{"formula": "zinc-blende GaN", "sg": "F-43m", "case": "(110) surface, 11.1 Å film", "xc": "optB86b-vdW", "theoretical minimum direct band gap [eV]": 1.582, "measured": "bulk GaN (sphalerite, F-43m): band gap 3.27 eV"}
{"formula": "zinc blende CdS(1 1 0) surface", "sg": "F4̄3m, #216", "case": "slab thickness = 10.3 Å", "xc": "LDA", "theoretical minimum direct band gap [eV]": 1.409, "measured": "bulk CdS (sphalerite, F-43m): band gap 2.42 eV (298 K)"}
{"formula": "ordered Ga₀.₅Al₀.₅P₀.₅Sb₀.₅(112̄0) surface", "sg": "P3m1, #156", "case": "slab thickness = 4.1 Å", "xc": "HSE06", "theoretical minimum direct band gap [eV]": 2.378}
{"formula": "CaCl₂", "sg": "Fm3̄m, #225", "xc": "LDA", "theoretical minimum direct band gap [eV]": 4.544, "measured": "CaCl2 (Pnnm): band gap 10.5 eV (single crystal, XPS and quantum yield)"}
{"formula": "cinnabar-type CdTe(101̄0) surface", "case": "slab thickness = 17.0 Å", "xc": "HSE06@PBE", "theoretical minimum direct band gap [eV]": 1.278, "measured": "bulk CdTe (F-43m): band gap 1.5 eV (single crystal, 300 K, photoacoustic absorption edge)"}
{"formula": "α-quartz SiO2", "sg": "P3221", "case": "(0001) surface, 9.2 Å film", "xc": "HSE06@PBE", "theoretical minimum direct band gap [eV]": 5.555, "measured": "bulk SiO2 (P42/mnm): optical gap 8.75 eV (single crystal, 290 K, optical absorption threshold)"}
{"formula": "InGa₂PSb₂(0 1 0) surface", "sg": "Imm2, #44", "case": "slab thickness = 4.3 Å", "xc": "PBEsol", "theoretical minimum direct band gap [eV]": 0.216}
{"formula": "SiC", "sg": "C2/m, #12", "xc": "r2SCAN", "theoretical minimum direct band gap [eV]": 1.239, "measured": "SiC (cubic, F-43m): smallest direct gap 6.0 eV (300 K)"}
{"formula": "ordered GaSe₀.₅S₀.₅", "sg": "C2/m, #12", "xc": "HSE06@PBE", "theoretical minimum direct band gap [eV]": 2.012}
{"formula": "wurtzite ZnTe(101̄0) surface", "case": "slab thickness = 7.4 Å", "xc": "PBE0@PBE", "theoretical minimum direct band gap [eV]": 3.332, "measured": "ZnTe (P63mc): band gap 2.3 eV (nanostructure, micro-photoluminescence of single nanowires at room temperature)"}
{"formula": "ScCu3In2O6", "sg": "C2/m", "xc": "PBEsol", "theoretical minimum direct band gap [eV]": 1.113}
{"formula": "HfGeTe₄(1 1 0) surface", "sg": "Cmc2₁, #36", "case": "slab thickness = 3.8 Å", "xc": "PBE0@PBE", "theoretical minimum direct band gap [eV]": 2.806}
{"formula": "SiGe", "sg": "C2/c", "case": "(001) surface, 9.6 Å film, hydrogen-capped", "xc": "PBEsol", "theoretical minimum direct band gap [eV]": 0.322}
{"formula": "RbBr", "case": "(001) film, about 10 Å thick", "xc": "HSE06", "theoretical minimum direct band gap [eV]": 5.424}
{"formula": "Ta₃N₅(0 0 1) surface", "sg": "Cmcm, #63", "case": "slab thickness = 15.4 Å", "xc": "RPBE", "theoretical minimum direct band gap [eV]": 1.381}
{"formula": "Ta₂O₅", "sg": "Cmmm, #65", "xc": "SCAN", "theoretical minimum direct band gap [eV]": 3.247, "measured": "Ta2O5 (Amm2): band gap 4.0 eV (powder, diffuse reflectance)"}